compound	symmetry	lab value	functional	volume [Å³/atom]
Pr3Ni6Si2	Im-3m, cubic	-	r²SCAN	16.2
MnNi3	P63/mmc	MnNi3 (Pm-3m): volume = 11.60 Å³/atom (diffraction)	r²SCAN	11.2
Ag3CuF6	P-1, triclinic	-	r2SCAN+U	13.3
La2Mg16Pd	R3m, rhombohedral	-	r²SCAN	23.9
Y2NbRh5Ga2	P4/mbm, tetragonal	-	r²SCAN	16.9
Rb2CmF6	P-62m, hexagonal	-	r²SCAN	16.4
Hf3Ni4P4	Immm, orthorhombic	-	r²SCAN	13.5
Sc4CuZn	P4/mmm, tetragonal	-	r²SCAN	20.2
CsDyVBr6	P312, trigonal	-	r2SCAN+U+rVV10	38.0
In4SbS8	Cm	-	r2SCAN+rVV10	25.1
HfZrZnN	Cmcm, orthorhombic	-	r²SCAN	15.3
VNi4Ru	Cmcm, orthorhombic	-	r²SCAN	11.3
PdPt4	Immm, orthorhombic	-	r²SCAN	15.2
Ta4CTe8	Pbam	-	r2SCAN+rVV10	25.9
LaRhZn	P-62m, hexagonal	-	r²SCAN	20.7
ordered K0.5Li0.5NH2SO3	P21, monoclinic	volume = 11.78 Å³/atom (diffraction)	r²SCAN	11.7